DFT results

C49 TiSi$_2$ (No. 63), +1.5% uniaxial deformation along [001] by r2SCAN+D3(BJ)-ATM -> volume 14.1 Å^3/atom; vs measured: unstrained TiSi2 (Fddd): volume = 14.14 Å³/atom (diffraction)
Sb$_2$AlNAs$_2$ (No. 156) by LDA -> volume 22.1 Å^3/atom
TiRhPtAl (No. 119) by PBEsol -> volume 14.3 Å^3/atom
RbLiCaTe$_2$ (No. 119) by SCAN -> volume 37.1 Å^3/atom
SiO$_2$ (No. 182), +0.8% uniaxial deformation along [0001] by non-SCC DFTB (tight binding) -> volume 14.8 Å^3/atom; vs measured: unstrained SiO2 (P3221): volume = 12.56 Å³/atom (diffraction)
MgGeN$_2$ (No. 166), -1% isotropic strain within the (10$\bar{1}$0) plane by PBEsol -> volume 9.3 Å^3/atom
MoPd4 (R-3m), +1.5% biaxial strain in the (0001) plane by r2SCAN -> volume 15.3 Å^3/atom
TiWRuAl$_3$ (No. 38) by HSE06 -> volume 14.7 Å^3/atom
NbRhGe (No. 216) by MS0 -> volume 17.3 Å^3/atom
Zn$_5$S$_2$Te$_3$ (No. 44) by r2SCAN -> volume 24.7 Å^3/atom
Al$_2$Ga$_3$N$_5$ (No. 44) by PET-OMAD-S (machine-learned potential) -> volume 11.0 Å^3/atom
BaCdAu$_2$Zn (No. 22) by PBEsol -> volume 23.5 Å^3/atom
CoPd$_3$ (No. 139) by PET-OMat-S (machine-learned potential) -> volume 14.4 Å^3/atom
SrMgLa$_2$ (No. 25) by r2SCAN+SOC -> volume 37.1 Å^3/atom
Ga5AlP4Sb2 (Pmm2), -0.75% biaxial strain in the (001) plane by HSE06 -> volume 22.8 Å^3/atom
stannite Cu$_2$ZnSnS$_4$ by r2SCAN -> volume 19.8 Å^3/atom; vs measured: Cu2ZnSnS4 (I-4): volume = 20.02 Å³/atom (293 K, diffraction)